Computed values

MnSnO3 (R3c, #161) | DFT (LDA) | largest spin moment on one atom: 4.233 μB
GdNi10Si2 (Immm) | PBE+U | largest spin moment on one atom: 6.890 μB
double perovskite Ba2NiMoO6, external pressure of 4.5 GPa | DFT-PBE | largest spin moment on one atom: 1.578 μB; vs experimental value: Ba2NiMoO6 (Fm-3m) at ambient pressure: ordered moment = 2.04 μB (for Ni, neutron powder diffraction)
V2AsPO8 (I-4, #82), in the Al2AsPO8 lattice | PBEsol+U | largest spin moment on one atom: 1.880 μB
LaCrO2S (P4/mmm, #123) | DFT-PBE (remark: not the ground state; doubtful) | largest spin moment on one atom: 2.277 μB
Ga2MnO5 (Cmcm, #63) | DFT-r2SCAN | largest spin moment on one atom: 2.900 μB
Mn4SeTe3 (P4mm, #99), biaxial ε∥ = +0.5%, (001) plane | r2SCAN+rVV10 | largest spin moment on one atom: 4.031 μB
Nb4Co2C (Fd-3m, #227) | DFT-PBE | largest spin moment on one atom: 0.730 μB
orthorhombic perovskite CaMnO3 | PBE+U (remark: not the ground state) | largest spin moment on one atom: 2.712 μB; vs experimental value: ordered moment = 2.7 μB (perovskite, for Mn, 97% of Mn as Mn4+)
CdMnSSe (Cm, #8), +2.4% shear, axes [010] and [001] | HSEsol | largest spin moment on one atom: 4.400 μB
Nb2RhCoAl4 (R-3m), at 12 GPa | DFT-PBE | largest spin moment on one atom: 1.175 μB
NiPSe3 (C2/m, #12) | DFT-PBE | largest spin moment on one atom: 1.029 μB
CdMnO2 (R-3m, #166), biaxial ε∥ = +2.25%, (0001) plane | LAK (remark: not the ground state) | largest spin moment on one atom: 4.523 μB
MnFeCr4S8 (F-43m, #216) | DFT-PBE (remark: not the ground state) | largest spin moment on one atom: 4.187 μB
Pt2V2O7 (Fd-3m) | DFT-r2SCAN | largest spin moment on one atom: 1.910 μB
Li4BiCo3O8 (C2/m, #12) | DFT-r2SCAN | largest spin moment on one atom: 2.870 μB
VMoSi4 (P2, #3) | DFT-PBE | largest spin moment on one atom: 0.000 μB
MgCd2CoO4 (Cm, #8), under uniaxial strain of -3% in the [001] direction | HSEsol | largest spin moment on one atom: 2.433 μB
Cu2NiO2F (P-3m1, #164) | DFT-r2SCAN | largest spin moment on one atom: 1.510 μB
Rb2CrGe3O9 (R3, #146) | PBE+U | largest spin moment on one atom: 2.120 μB
Sr2MnFeO6 (P4/mmm, #123), biaxial ε∥ = +1.5%, (001) plane | DFT-PBEsol | largest spin moment on one atom: 2.816 μB | energy relative to the unstrained cell: 4.646 meV/atom | mean in-plane stress, positive in tension: 4.770 GPa
NiCO3 (R-3c, #167), biaxial ε∥ = +0.5%, (0001) plane | mBJ | largest spin moment on one atom: 1.824 μB; vs experimental value: NiCO3 (R-3c): ordered moment = 1.9 μB (for Ni, at 4.5 K, by neutron diffraction, on a powder)
KMgNiO6I (P312, #149) | PBEsol+U | largest spin moment on one atom: 1.702 μB
BaSrMn2O6 (P-6m2), spins ferromagnetic | PBEsol+U | largest spin moment on one atom: 2.958 μB
HgMnSe2 (R3m) | DFT-PBE | largest spin moment on one atom: 4.217 μB
CoMn3O7 (R-3) | DFT-r2SCAN | largest spin moment on one atom: 2.940 μB
CrTaO4 (Cmcm, #63) | DFT-PBEsol | largest spin moment on one atom: 2.787 μB
huntite-type LaFe3B4O12, biaxial ε∥ = +0.75%, (0001) plane | DFT-r2SCAN (remark: not the ground state) | largest spin moment on one atom: 4.190 μB | energy relative to the unstrained cell: 1.202 meV/atom | mean in-plane stress, positive in tension: 2.786 GPa
K4CrPtF12 (R-3m), +1.5% biaxial strain in the (0001) plane | DFT-PBEsol | largest spin moment on one atom: 1.905 μB
MnHgVO4 (Cmcm, #63) | DFT-r2SCAN | largest spin moment on one atom: 4.510 μB
Sr3B2Cr3O12 (P-62m, #189) | DFT-r2SCAN | largest spin moment on one atom: 2.230 μB
corundum V2O3 (R-3c) | DFT-HSE06 | largest spin moment on one atom: 1.517 μB; vs experimental value: ordered moment = 1.2 μB (for V)